Calculations on MgSc2HfN4 (space group P2/m) with SOGGA yield a volume of 11.0 Å³ per atom. Calculations on tetragonal Cu$_2$HgTiS$_4$ (space group I$\bar{4}$2m) with GGA-PBEsol yield a volume of 19.8 Å³ per atom. Calculations on hexagonal U$_2$Ta (space group P6/mmm) with MS1 yield a volume of 18.3 Å³ per atom. With MACE-MPA-0 (machine-learned potential), we obtain for Fe4CuPd2Ni (space group P4/mmm) a volume of 12.8 Å³ per atom. Calculations on tetragonal Cu$_2$CdHfSe$_4$ (space group I$\bar{4}$2m) (-1% uniaxial strain along [001]) with HSE yield a volume of 24.7 Å³ per atom. With GGA-PBEsol, we obtain for trigonal LaErCu$_2$Si$_2$ (space group P$\bar{3}$m1) a volume of 19.1 Å³ per atom. With MACE-MPA-0 (machine-learned potential), we obtain for cubic Ba$_2$ScAuO$_6$ (space group Fm$\bar{3}$m) a volume of 14.2 Å³ per atom. Calculations on cubic CoIr$_3$ (space group Pm$\bar{3}$m) (+2.4% biaxial strain in the (001) plane) with vdW-DF-C09 yield a volume of 13.6 Å³ per atom. Calculations on LiYbTe2 (space group R-3m) with HSE yield a volume of 27.6 Å³ per atom. With r²SCAN, we obtain for monoclinic ordered ScSi$_{0.25}$Ge$_{0.75}$ (space group Cm) (Imm2 order) a volume of 18.8 Å³ per atom. With rev-vdW-DF2, we obtain for monoclinic ordered GaSe$_{0.5}$S$_{0.5}$ (space group P2$_1$/m) a volume of 23.5 Å³ per atom. Calculations on cubic NiZnSi$_6$N$_6$ (space group Fm$\bar{3}$m) with r²SCAN yield a volume of 28.5 Å³ per atom. Calculations on rhombohedral LaRu$_2$FeO$_6$ (space group R3) with r²SCAN yield a volume of 11.6 Å³ per atom. Calculations on cubic B$_4$As$_3$P (space group P$\bar{4}$3m) with r2SCAN+D4 yield a volume of 13.0 Å³ per atom. With GGA-PBEsol, we obtain for monoclinic Ba$_5$YO$_6$ (space group C2/m) a volume of 19.2 Å³ per atom. Calculations on trigonal BeZn$_5$S$_4$Te$_2$ (space group P3m1) with GGA-PBEsol yield a volume of 21.0 Å³ per atom. Calculations on monoclinic ordered As$_2$Te$_{1.5}$S$_{1.5}$ (space group Cm) (+1.2% biaxial strain in the (001) plane) with r2SCAN+D3(BJ) yield a volume of 25.7 Å³ per atom. Calculations on rhombohedral BaBi$_2$Al$_2$O$_7$ (space group R32) (-1% uniaxial strain along [0001]) with r2SCAN-L yield a volume of 17.6 Å³ per atom. With PET-OMat-S (machine-learned potential), we obtain for orthorhombic Ru$_3$Ir$_2$PdNi$_6$ (space group Pmm2) a volume of 12.6 Å³ per atom. With GGA-PBEsol, we obtain for β-uranium disilicide (+3% biaxial strain in the (10-10) plane) a volume of 17.9 Å³ per atom. In the lab, unstrained USi2 (P6/mmm) shows a volume of 20.08 Å³/atom (diffraction). Calculations on Sn2VReS8 (space group No. 44) with r2SCAN+D3(BJ) yield a volume of 19.7 Å³ per atom. Calculations on tetragonal Cr$_3$Al$_4$ (space group I4/mmm) with r²SCAN yield a volume of 13.3 Å³ per atom. Calculations on monoclinic Sn$_5$CdTe$_6$ (space group C2/m) with r²SCAN yield a volume of 31.6 Å³ per atom. With r2SCAN+rVV10, we obtain for LiCaBN2 (space group I-4m2) a volume of 16.1 Å³ per atom.